First-principles data

Mn3Co3Sb4Te2 [P-3m1] by DFT (r2SCAN) → volume 20 Å³/atom
CsIO3 (cesium iodate) [Pmn21] by DFT (r2SCAN) → volume 21 Å³/atom; vs experiment: CsIO3 (R3m): volume = 20.37 Å³/atom (296 K, diffraction)
BeSi3B21P3 [Pm] by DFT (r2SCAN) → volume 10 Å³/atom
LuNiSi3 [Cmmm] by DFT (r2SCAN) → volume 16 Å³/atom
FePdSi [P-62m] by DFT (r2SCAN) → volume 13 Å³/atom
Li3Ta3W2Fe5Ge5 [C2] by r²SCAN+rVV10 → volume 13 Å³/atom
Ba2AgBi [Fm-3m] by DFT (r2SCAN) → volume 37 Å³/atom
Sc2S3 [P63/m] by DFT (r2SCAN) → volume 24 Å³/atom
OsSi2 [Cmce] by DFT (r2SCAN) → volume 14 Å³/atom
Na3Li2Cu3Ti4O12 [P-62m] by r²SCAN+U → volume 11 Å³/atom
Rb6TlMnO6 [P21] by r²SCAN+U → volume 22 Å³/atom
Mo (molybdenum) [Im-3m] by DFT (r2SCAN) → volume 16 Å³/atom; vs experiment: volume = 15.59 Å³/atom (diffraction)
NaN5 (sodium pentazolate) [C2/c] by r²SCAN+rVV10 → volume 15 Å³/atom
NaVWO6 [Cc] by DFT (r2SCAN) → volume 15 Å³/atom
Ta3W2B12 [R-3m] by DFT (r2SCAN) → volume 9 Å³/atom
SrO2 (strontium peroxide) [C2/c] by rev-vdW-DF2 → volume 15 Å³/atom; vs experiment: SrO2 (I4/mmm): volume = 13.76 Å³/atom (diffraction)
W2OsN [P63/mmc] by DFT (r2SCAN) → volume 13 Å³/atom
ErNiZnSi2 [P4/nmm] by DFT (r2SCAN) → volume 15 Å³/atom
LaNiGa2 [Cmcm] by DFT (r2SCAN) → volume 19 Å³/atom
NaAgCu2O4 [C2/m] by r²SCAN+U → volume 12 Å³/atom
Cs2RbHf3Ge3SbO16 [Cm] by r²SCANh → volume 21 Å³/atom
Na2TaNbO4 [Pmma] by DFT (r2SCAN) → volume 11 Å³/atom
CuTcO4 [I-4] by r²SCAN+U → volume 20 Å³/atom
Ti2GeC MAX phase by DFT (r2SCAN) → volume 13 Å³/atom